First-principles data

Ta2O3Cl3 (#123) by HSE06 hybrid DFT -> calculated energy gap 1.79 eV
Li3NbS4 (#31) by HSE06 hybrid DFT -> calculated energy gap 1.98 eV
Ba3BiO3Br3 (#160) by DD-RSH-CAM with spin-orbit coupling -> calculated energy gap 6.56 eV
MgAl2S4 (Fd-3m) by HSE06 hybrid DFT -> calculated energy gap 3.51 eV [experiment: MgAl2S4 (Pnma): band gap 4.14 eV (single crystal, 300 K, optical energy gap)]
ScInF6 (Imma) by r2SCAN meta-GGA -> calculated energy gap 6.66 eV
Cs2CaBr4 (#139) by HSE06 hybrid DFT -> calculated energy gap 5.61 eV
KPtAs (P213) by r2SCAN+rVV10 -> calculated energy gap 0.00 eV
AcZn2GeSi (I4mm) by r2SCAN+rVV10 -> calculated energy gap 0.00 eV